Calculated properties

Q: What does HSE06 hybrid DFT give for Re2NbZr (P4/mmm) (remark: without LO-TO splitting)?
A: The highest zone-center phonon is 293 cm⁻¹.

Task: estimate the r2SCAN50 result for In2SrI4 (C2/m) ((010) plane strained biaxially by -2.4%, remaining dimensions unchanged).
Answer: calculated band gap 4.7 eV

Q: What does r2SCAN+SOC give for W3Nb (Immm) (at 8 gigapascals)?
A: The density of states within about 0.2 eV of the Fermi level is 0.362 states/eV per atom and the mean Fermi velocity is 7.788 10⁵ m/s.

Q: What does r2SCAN meta-GGA give for delafossite CuYO2 (R-3m)?
A: The formation energy is -2.6 eV per atom.

Task: estimate the MACE-MPA-0 (machine-learned potential) result for CaPtLi2 (P4/mmm).
Answer: lowest optical phonon at the zone centre (negative if imaginary) -57.51 cm⁻¹

Task: estimate the HSE06 hybrid DFT result for Ga2AlLi3O6 (C2/m).
Answer: electron effective mass 0.46 electron masses

When unstrained CuSbS2 (Pnma) is measured, the volume is 20.70 Å³/atom (diffraction).
Q: What does MACE-MPA-0 (machine-learned potential) give for chalcostibite CuSbS2 (-0.8% uniaxial deformation along [010])?
A: The volume is 21 Å³ per atom.

Q: What does DFT-LDA give for Sr6Pb2SO (Fm-3m)?
A: The formation energy is -1.6 eV per atom.